With AM05, we obtain for Mn₂PdZn in P4/mmm (+2.4% (001) biaxial strain, out-of-plane dimension fixed) (remark: not the ground state) a net spin moment of 1.99 μ_B/atom.
With PBEsol, we obtain for AgGa₂LiS₄ in I4̄2m (-1.2% equibiaxial strain in (001)) (remark: doubtful: the differences between the cells may be largely numerical noise or rounding) an effective mass of electrons of 0.23 m0.
Experiment gives Cu2NiZn (P4/mmm) a volume of 12.01 Å³/atom (diffraction). With PW91, we obtain for Cu₂NiZn in P4/mmm a cell volume per atom of 12.1 A^3/atom.
Calculations on PtNi3Al4 in P4/mmm (-4.5% uniaxial strain along [110]) with SevenNet-0 (machine-learned potential) yield a strain energy per atom of 8.753 meV atom⁻¹ and a uniaxial stress (tension positive) of -4.978 GPa.
Calculations on ordered Mo₀.₂₅W₀.₇₅ in Fm3̄m (+2% equibiaxial strain in (001)) with PET-MAD-S 1.6 (machine-learned potential) yield a strain energy per atom of 16.10 meV atom⁻¹ and an average in-plane stress (tensile positive) of 7.976 GPa.
Calculations on tetradymite-type Sb₂SeTe₂ (-2% equibiaxial strain in (0001)) with SevenNet-l3i5+D3(BJ) (machine-learned potential) yield a lowest zone-center optical phonon frequency (negative if imaginary) of 42.02 cm^-1.
With PBE, we obtain for B₂NP in R3m (-0.75% equibiaxial strain in (0001)) (remark: without LO-TO splitting) an ω_max(Γ) of 977 cm^-1.
Calculations on CdSnCu2O4 in Imm2 with PBEsol (remark: not the ground state) yield a cell volume per atom of 15.4 A^3/atom.
Experimentally, AlN (hexagonal) has a band gap of 6.2 eV (300 K, direct). Calculations on AlN in Fm-3m with r2SCAN yield a calculated VBM–CBM gap of 5.56 eV.
Calculations on Ag₃W₄ in Fmm2 (uniaxial strain ε = -3% along [001]) with EAM (force field) yield a cell volume per atom of 16.6 A^3/atom.
With HSE06@PBE, we obtain for GeSiN2O in Cc (+1.5% biaxial strain in the (001) plane, other dimensions held) a calculated min. direct gap of 5.141 eV.
Calculations on ordered Al₀.₅Ga₀.₅Sb₀.₂₅As₀.₇₅ in Pm with PET-OMAD-S (machine-learned potential) (remark: without LO-TO splitting) yield an ω_max(Γ) of 354 cm^-1.
With PBE, we obtain for ordered GaP₀.₃₇₅As₀.₂₅Sb₀.₃₇₅ in Pm (+2.4% equibiaxial strain in (100)) a maximum first-shell bond length around antimony of 2.721 Å and an out-of-plane strain normal to (100) of -1.131 %.
With PBEsol, we obtain for Bi₂ClO₄Y in P4/mmm (uniaxial strain ε = +2.25% along [001]) an effective mass of electrons of 0.24 m0.
With PBE+D3(BJ), we obtain for ordered Sn₀.₇₅Si₀.₂₅Se₂ in P3̄m1 (remark: doubtful: the gap is so narrow that the bands may be inverted) a harmonic mean of the directional hole effective masses of 0.646 m0.
With r2SCAN, we obtain for Sn3Si3C2Ge4 in Pmm2 (-1% biaxial strain in the (100) plane) a cell volume per atom of 19.8 A^3/atom.
With revPBE, we obtain for LaYAl2O6 in P4/mmm an effective mass of electrons of 0.51 m0.
With PBE, we obtain for S₃Sr₂Zn in Pnma (+2.4% (001) biaxial strain, out-of-plane dimension fixed) an effective mass of electrons of 0.29 m0.
With PBE, we obtain for F₆KRbV in F4̄3m an average DOS within approximately ±0.2 eV of the Fermi level of 0.845 states/eV per atom, an electron spin polarization in an energy window around EF of 100 % and a highest spin moment of any atom of 1.044 Bohr magnetons.
Calculations on BaMnO3 in R3m (+4.5% biaxial strain in the (0001) plane, other dimensions held) with HSE06 yield a net spin moment of 0.20 μ_B/atom.
With PBEsol, we obtain for cubic niobium carbide (+2.4% equibiaxial strain in (001)) a lowest zone-center optical phonon frequency (negative if imaginary) of 463.5 cm^-1.
With r2SCAN, we obtain for C₅V₃W₂ in I4̄m2 a cell volume per atom of 12.0 A^3/atom.
Calculations on LaIrP in I41md (-2.25% biaxial strain in the (110) plane) with r2SCAN yield a cell volume per atom of 20.2 A^3/atom.
With r2SCAN, we obtain for ordered In₀.₅Ga₀.₂₅Al₀.₂₅Sb in P3m1 a cell volume per atom of 32.2 A^3/atom.